First-principles data

Calculations on Ga substituting for Pb in UPbO4 (Pbcm) (1 in 4) with DFT-HSE06 (remark: doubtful) yield a calculated largest energy gap near the Fermi level of 1.668 eV.
With DFT-PBEsol, we obtain for Na$_{2}$TlInS$_{4}$ (P2/m) a calculated largest energy gap near the Fermi level of 0.723 eV and a calculated energy gap between occupied and unoccupied states of 0.723 eV.
With DFT-HSE06, we obtain for Ce$_{\mathrm{La}}$ in monoclinic lanthanum vanadate (1 of 4 replaced) (remark: doubtful) a calculated largest energy gap near the Fermi level of 2.693 eV. In the lab, undoped LaVO4 (monoclinic monazite, P21/c) shows a band gap of 3.4 eV (powder, 300 K, diffuse reflectance).
With DFT-HSE06, we obtain for Ta$_{\mathrm{Al}}$ in WAlO$_{4}$ (C2/m) (1 of 6 replaced) a calculated largest energy gap near the Fermi level of 1.741 eV and a calculated energy gap between occupied and unoccupied states of 0.000 eV.
Calculations on a neutral Br vacancy (4-fold site) in RaSrBr4 (R-3m) (24-atom cell) with DFT-HSE06 yield a calculated largest energy gap near the Fermi level of 3.670 eV, a calculated energy gap between occupied and unoccupied states of 0.703 eV, a net magnetic moment of the simulation cell (spin only) of 1 μ_B and a largest single-site spin moment (m$_{max}$) of 0.023 μ_B.
Calculations on Mg$_{\mathrm{Fe}}$ in iron(III) fluoride (I4$_{1}$/amd) (1 of 8 replaced) with DFT-PBEsol (remark: doubtful: the moment doesn't fit the electron count, so bands are partly filled on this k-mesh) yield a calculated largest energy gap near the Fermi level of 0.592 eV and a calculated energy gap between occupied and unoccupied states of 0.000 eV.
With DFT-HSE06, we obtain for Fr$_{2}$TlRhF$_{6}$ (Fm-3m) a calculated largest energy gap near the Fermi level of 4.423 eV and a calculated energy gap between occupied and unoccupied states of 4.423 eV.
With r²SCAN+D4, we obtain for Ba substituting for Rb (site 2 of 2) in CsRb4Br5 (Immm) (1 in 12) a calculated largest energy gap near the Fermi level of 4.690 eV and a calculated energy gap between occupied and unoccupied states of 0.000 eV.
With DFT-HSE06, we obtain for V$_{\mathrm{S}}^{0}$ (5-fold site) in Sr$_{4}$GeS$_{5}$ (I4) (40 atoms per supercell) a calculated largest energy gap near the Fermi level of 1.575 eV and a calculated energy gap between occupied and unoccupied states of 1.575 eV.
With GW (G0W0 from r²SCAN), we obtain for P$_{\mathrm{O}}$ in ReOCl$_{4}$ (I4) (1 of 5 replaced) a calculated largest energy gap near the Fermi level of 2.476 eV and a calculated energy gap between occupied and unoccupied states of 2.476 eV.
Calculations on Sr$_{\mathrm{Y}}$ (site 1 of 2) in hexagonal YGaO$_{3}$ (P6$_{3}$cm) (1 of 6 replaced) with HSE12 yield a calculated largest energy gap near the Fermi level of 3.550 eV, a net magnetic moment of the simulation cell (spin only) of 1 μ_B and a largest single-site spin moment (m$_{max}$) of 0.305 μ_B.
Calculations on Ga$_{\mathrm{Hg}}$ (5-fold site) in mercury(II) tellurite (P-1) (1 of 8 replaced) with DFT-r2SCAN yield a calculated largest energy gap near the Fermi level of 1.493 eV and a calculated energy gap between occupied and unoccupied states of 0.210 eV.